First-principles data

According to DFT (LDA), cubic LuH2 (ε_biax = +2.25% in the (001) plane) has an average DOS within approximately ±0.2 eV of the Fermi level of 0.197 states/eV per atom, an average Fermi velocity of 7.004 10⁵ m/s, a free-carrier plasma energy averaged over all directions of 5.076 eV, a Drude plasma frequency for light polarized in the basal plane of 5.107 eV, a ħω_p,c of 5.013 eV and a directionally averaged resistivity–mean free path product of 13.73 10⁻¹⁶ Ω m².
According to DFT-PBEsol, delta-Al3Pd2 has an average DOS within approximately ±0.2 eV of the Fermi level of 0.233 states/eV per atom, a free-carrier plasma energy averaged over all directions of 5.880 eV, a Drude plasma frequency for light polarized in the basal plane of 6.222 eV, a ħω_p,c of 5.127 eV, a directionally averaged resistivity–mean free path product of 13.93 10⁻¹⁶ Ω m² and an in-plane ρλ product of 12.54 10⁻¹⁶ Ω m².
At the DFT (LDA) level, IrS2 (P42/mnm) shows an average DOS within approximately ±0.2 eV of the Fermi level of 0.972 states/eV per atom.
According to DFT-r2SCAN, NbSiC2 (P3m1, trigonal) (remark: doubtful: the average over energy may be far from the value at the Fermi level itself, and can even change the other way) has an average DOS within approximately ±0.2 eV of the Fermi level of 0.587 states/eV per atom.
In experiments on Ti (P63/mmc), the plasma energy is 2.52 eV (Drude fit by eye to infrared optical constants). According to DFT-PBE, Ti (Fm-3m) has an average DOS within approximately ±0.2 eV of the Fermi level of 1.728 states/eV per atom, an average Fermi velocity of 3.364 10⁵ m/s, a free-carrier plasma energy averaged over all directions of 5.729 eV and a directionally averaged resistivity–mean free path product of 5.545 10⁻¹⁶ Ω m².
As measured, Os (P63/mmc) at ambient pressure has a shear modulus of 275.2 GPa (single crystal, Hill average of measured single-crystal constants), a C11 of 749.5 GPa (single crystal, 300 K) and a C12 of 229.9 GPa (single crystal, 300 K). As measured, Os (hexagonal, P63/mmc) at ambient pressure has a Young's modulus of 620 GPa (298 K). According to DFT-PBE, Os (P63/mmc) (at 6 GPa) has an average DOS within approximately ±0.2 eV of the Fermi level of 0.603 states/eV per atom, an average Fermi velocity of 7.854 10⁵ m/s, a GH of 272.5 GPa, a Hill Young's modulus EH of 676.8 GPa, an elastic constant C11 of 786.8 GPa and an elastic constant C12 of 253.2 GPa.
At the PBE+D3(BJ) level, hcp Sn (P63/mmc) shows an average DOS within approximately ±0.2 eV of the Fermi level of 0.517 states/eV per atom, a free-carrier plasma energy averaged over all directions of 10.29 eV, a Drude plasma frequency for light polarized in the basal plane of 10.23 eV, a ħω_p,c of 10.42 eV, a directionally averaged resistivity–mean free path product of 6.848 10⁻¹⁶ Ω m² and an in-plane ρλ product of 6.944 10⁻¹⁶ Ω m².
At the DFT-PBEsol level, TaP (tantalum phosphide) (P-6m2, hexagonal) shows an average DOS within approximately ±0.2 eV of the Fermi level of 0.153 states/eV per atom, an average Fermi velocity of 3.655 10⁵ m/s, a GH of 133.4 GPa, a Hill Young's modulus EH of 332.0 GPa, an elastic constant C11 of 309.1 GPa and an elastic constant C12 of 125.7 GPa.
According to DFT-PBEsol, rhombohedral Sb (R-3m) (+2% biaxial strain in the (10-10) plane, other dimensions held) (remark: doubtful) has an average DOS within approximately ±0.2 eV of the Fermi level of 0.071 states/eV per atom and a free-carrier plasma energy averaged over all directions of 2.387 eV.
According to PW91, hcp Y (P63/mmc) (at 3 GPa) has an average DOS within approximately ±0.2 eV of the Fermi level of 1.925 states/eV per atom and an average Fermi velocity of 2.649 10⁵ m/s.
At the DFT-PBE level, LaPt5 (P6/mmm) shows an average DOS within approximately ±0.2 eV of the Fermi level of 0.744 states/eV per atom.
At the WC level, intermetallic AuIn2 (Fm-3m, cubic) shows an average DOS within approximately ±0.2 eV of the Fermi level of 0.349 states/eV per atom and an average Fermi velocity of 11.36 10⁵ m/s.
According to PBEsol+SOC, IrO2 (P42/mnm) has an average DOS within approximately ±0.2 eV of the Fermi level of 0.453 states/eV per atom.
At the PBE+SOC level, Ag2InAu (P4/mmm) shows an average DOS within approximately ±0.2 eV of the Fermi level of 0.288 states/eV per atom and an average Fermi velocity of 11.66 10⁵ m/s.
According to GFN1-xTB (tight binding), SnSi7 (P3m1) (on the lattice of GeSi7) has an average DOS within approximately ±0.2 eV of the Fermi level of 0.094 states/eV per atom.
According to DFT-PBEsol, Ba2N (barium nitride) (R-3m, rhombohedral) (ε_biax = -1.2% in the (0001) plane) has an average DOS within approximately ±0.2 eV of the Fermi level of 0.675 states/eV per atom, an average Fermi velocity of 2.811 10⁵ m/s, a free-carrier plasma energy averaged over all directions of 2.320 eV, a Drude plasma frequency for light polarized in the basal plane of 2.737 eV, a ħω_p,c of 1.077 eV and a directionally averaged resistivity–mean free path product of 26.99 10⁻¹⁶ Ω m².